Computed values

Within PBEsol, Ir3Ge [#221] is found to have a formation enthalpy of 0.0 eV per atom.
CO2 [#62] (started as Pnma) was studied in SCAN (remark: doubtful: it includes the strain energy of another functional's geometry), where its formation enthalpy equals -1.3 eV per atom.
Ga3InBAs5 [#160] (at 6 GPa) was studied in mBEEF, where its near-Fermi-level density of states (DOS, window half-width ≈ 0.2 eV) equals 0.024 states/eV per atom.
Within HSE06, AlNiTi6 [#200] is found to have an average volume per atom of 16 Å3/atom.
Within SevenNet-0 (machine-learned potential), Mn3AsCl2Br [#6] (-0.5% biaxial strain in the (010) plane) is found to have an average volume per atom of 28 Å3/atom.
Al2GeS [I-42d] (at 4 GPa) was studied in SCAN, where its calculated band-gap energy equals 1.3 eV.
HfMgO3 [#99] was studied in LDA (remark: doubtful: it includes the strain energy of another functional's geometry), where its formation enthalpy equals -3.1 eV per atom.
CdCu2SiSe3Te [#8] was studied in PBEsol, where its formation enthalpy equals -0.3 eV per atom.
Co3PtCu [R3m] (at 10 GPa) was studied in EV93, where its magnetization M equals 1.1 μB/atom.
Within HSE06, Ga2NiCo [#123] (P4/mmm order with 11% unlike pairs) is found to have a near-Fermi-level density of states (DOS, window half-width ≈ 0.4 eV) of 0.306 states/eV per atom, a spin polarisation in the vicinity of the Fermi level of -15.75 % and a highest spin moment of any atom of 1.279 μB.
FeAs [#109] was studied in r²SCAN, where its D_calc equals 7.334 g/cc, its average nearest-neighbor distance ⟨d_NN⟩ equals 2.478 Å, its unit cell dimension a equals 3.249 Å, its lattice parameter c equals 11.22 Å and its average nearest-neighbor distance at the 6-coordinate Fe site equals 2.479 Å. Experiment gives FeAs (Pnma) a density of 7.83 g/cm³.
Ag2AsOF5 [#44] (+2% biaxial strain in the (001) plane) was studied in DD-RSH-CAM, where its reflectance at 589 nm equals 2.814 %, its n(589 nm) equals 1.403, its imaginary refractive index (589 nm) equals 0.000, its n(193 nm) equals 1.500 and its imaginary refractive index (193 nm) equals 0.001.
Ni7PdSi8 [#8] (+2% biaxial strain in the (010) plane, other dimensions held) was studied in GFN1-xTB (tight binding) (remark: doubtful: it relaxed to a cell whose proportions differ from the given one's by over 8%), where its E(ε) − E(0) equals 7.774 meV atom⁻¹ and its average in-plane stress (σ_xx + σ_yy)/2 (tensile > 0) equals 4.078 GPa.
Ni7Fe2 [#162] was studied in MACE-MPA-0 (machine-learned potential), where its lowest zone-center optical phonon frequency (negative if imaginary) equals 117.0 cm^-1.
Within MACE-MPA-0 (machine-learned potential), θ-TaN (-1.2% biaxial strain in the (10-10) plane) is found to have an average volume per atom of 11 Å3/atom. Experiment gives unstrained TaN (P-6m2) a volume of 10.78 Å³/atom (diffraction).
Within optB88-vdW, NiPdTa2Si4 [#6] (remark: doubtful: it includes the strain energy of another functional's geometry) is found to have a formation enthalpy of -0.2 eV per atom.
PdPt2CoSi4 [#6] was studied in PET-OMat-S (machine-learned potential), where its formation enthalpy equals -0.6 eV per atom.
BaIn3 [Pm-3m] was studied in WC, where its calculated band-gap energy equals 0.0 eV.
Within GW (G₀W₀@r2SCAN), ZrHfSi4C6 [#8] (+2% biaxial strain in the (001) plane, other dimensions held) is found to have a calculated band-gap energy of 1.1 eV.
CdPt2Sc [#123] was studied in PBEsol (remark: doubtful: differences from other cells or methods may come from unequal k-meshes, smearings or other settings), where its elastic constant C44 equals 64.72 GPa.
Within PBEsol, Nb5Sb [Cmmm] is found to have a lowest zone-center optical phonon frequency (negative if imaginary) of 77.82 cm^-1.
Within HSE06, TiCuF6 [#87] is found to have a calculated band-gap energy of 3.9 eV.
Pb4SSe2Te [#74] (Imma order with 46% unlike pairs) was studied in LAK (remark: doubtful: it includes the strain energy of another functional's geometry), where its ΔE vs. P2/m order equals -0.047 meV atom⁻¹.
Within PET-OMat-S (machine-learned potential), CuHgBeS3 [#44] is found to have a formation enthalpy of -0.4 eV per atom.